crystal, space group, functional, remark, highest zone-center phonon [cm-1], lab value
MgTiNi2Bi2, No. 160, PBEsol, without LO-TO splitting, 257, -
Fe3CoPdNi, No. 38, EAM (force field), without LO-TO splitting, 268, -
CoZnTe2, R3m, MACE-MPA-0 (machine-learned potential), without LO-TO splitting, 199, -
PtHg2GaPb2, No. 166, PBE, without LO-TO splitting, 114, -
Cd5S4Te, No. 160, Stillinger-Weber (force field), without LO-TO splitting, 372, -
Zn4S2SeTe, No. 8, Stillinger-Weber (force field), without LO-TO splitting, 439, -
Ti3NbN4, No. 166, PET-OMat-S (machine-learned potential), without LO-TO splitting, 564, -
MgCd2ZnO4, P3m1, PBEsol, without LO-TO splitting, 575, -
ZrTi4N5, No. 139, LDA, without LO-TO splitting, 669, -
Mg4ZnO5, C2/m, rigid-ion Morse (force field), without LO-TO splitting, 665, -
Au3CuSn4, No. 12, PET-OMAD-S (machine-learned potential), without LO-TO splitting, 204, -
ZrGeO4, Cmmm, PBEsol, without LO-TO splitting, 781, "ZrGeO4 (I41/a): highest zone-centre phonon 802 cm⁻¹ (powder, Raman spectroscopy)"
NbOBrI, C2, MACE-MPA-0+D3(BJ) (machine-learned potential), without LO-TO splitting, 484, -
InAlS3, No. 161, SevenNet-0 (machine-learned potential), without LO-TO splitting, 334, -
Nb2As3P, No. 8, PET-OMAD-S (machine-learned potential), without LO-TO splitting, 335, -
IrNi2Cu, No. 47, PET-OMat-S (machine-learned potential), without LO-TO splitting, 247, -